Computed values

O6 Ta1 Ti1 V2 (space group P1, no. 1), T/K = 600 | r2SCAN+U | frequency below which heat is carried (50%): 64 cm-1 | frequency below which heat is carried (90%): 189 cm-1
C4 O12 Sr1 Zn3 (space group R32, no. 155) | r²SCAN | formation energy: -1.8 eV/atom
Cd2OS (space group I-42d) | r²SCAN | static dielectric constant: 11
Al1 B12 C2 (space group Cm, no. 8) | r2SCAN and HSE06 | elastic constant (C44): 225 GPa | elastic constant (C55): 204 GPa | elastic constant (C66): 183 GPa | elastic constant (C15): 4.6 GPa | elastic constant (C25): 14.1 GPa | elastic constant (C35): 58.6 GPa
Ca1 Mg1 O6 Si2 (space group C2/c, no. 15), n-type carriers | HSE06 + SOC | Seebeck coefficient at 300 K (doping 1e+18 per cm³): -398 μV/K | Seebeck coefficient at 300 K (doping 1e+19 per cm³): -208 μV/K | Seebeck coefficient at 300 K (doping 1e+20 per cm³): -66 μV/K
ceria (CeO2) (space group Fm-3m) | r²SCAN | strongest Raman line: 435 cm-1 | strongest Raman line percent of area: 100 | strongest Raman line efficiency: 4400 ×10⁻⁹ per cm per sr | total Raman efficiency: 4400 ×10⁻⁹ per cm per sr | mean electronic permittivity: 6.93; vs expt.: electronic permittivity 5.31 (single crystal, transmissivity and reflectivity)
F6 Ge1 Sn2 (space group P-1, no. 2), n-type carriers | r2SCAN + SOC | Seebeck coefficient at 600 K (doping 1e+18 per cm³): -630 μV/K | Seebeck coefficient at 600 K (doping 1e+19 per cm³): -432 μV/K | Seebeck coefficient at 600 K (doping 1e+20 per cm³): -242 μV/K | Seebeck coefficient at 600 K (doping 1e+21 per cm³): -86 μV/K
Cl1 In1 O3 Te1 (space group P2_1/c, no. 14), T/K = 300 | r2SCAN+rVV10 | median free path (heat carriers): 57 nm | median speed (heat carriers): 2.5 km/s | median lifetime (heat carriers): 19 ps
Al12 Co1 Fe1 (space group Amm2, no. 38) | r²SCAN | rms displacement at 298 K (Al, a): 0.109 Å | rms displacement at 298 K (Al, b): 0.080 Å | rms displacement at 298 K (Al, c): 0.104 Å
K1 Pr1 Te4 (space group P4/nbm, no. 125) | r2SCAN+rVV10 and r2SCAN | electron Frohlich coupling: 0.782 | electron polaron binding: 14 meV | electron polaron mass: 0.66 m_e | hole Frohlich coupling: 0.658 | hole polaron binding: 12 meV | hole polaron mass: 0.43 m_e
S2 Ti1 (space group R-3m, no. 166), holes | r2SCAN + SOC (remark: The undoped crystal's own electrons and holes change the coefficient by 10 μV/K or more up to 10¹⁹ per cm³ at 300 K, up to 10²⁰ at 600 K and up to 10²⁰ at 900 K, and the second set's often at heavier doping and lower temperature too. Those values hang on the gap, and on giving electrons and holes the same relaxation time. r2SCAN usually makes a gap too narrow. HSE06 gives these bands a gap of 0.61 eV) | Seebeck coefficient at 900 K (doping 1e+18 per cm³): 68 μV/K | Seebeck coefficient at 900 K (doping 1e+19 per cm³): 79 μV/K | Seebeck coefficient at 900 K (doping 1e+20 per cm³): 140 μV/K | Seebeck coefficient at 900 K (doping 1e+21 per cm³): 92 μV/K
Ba2 F2 S3 Sn1 (space group Pnma, no. 62), T/K = 300 | r²SCAN | frequency below which heat is carried in 100 nm grains (50%): 47 cm-1 | frequency below which heat is carried in 100 nm grains (90%): 120 cm-1